First-principles data

Within DFT-PBEsol, TiMoGe2 (titanium molybdenum germanide) [P4mm, #99] is found to have a lowest optical phonon at the zone centre (negative if imaginary) of 132.5 cm⁻¹, a resistivity from phonons at 300 K (in the basal plane) of 11.38 μΩ cm, a resistivity from phonons at 300 K (along c) of 47.93 μΩ cm, an electron-phonon coupling constant λ of 0.344 and an electrons' mean free path at 300 K of 8.178 nm.

AlB2-type MgB2 was studied in DFT-PBE, where its volume equals 9.6 Å³/atom. When it is measured, the volume is 9.68 Å³/atom (diffraction).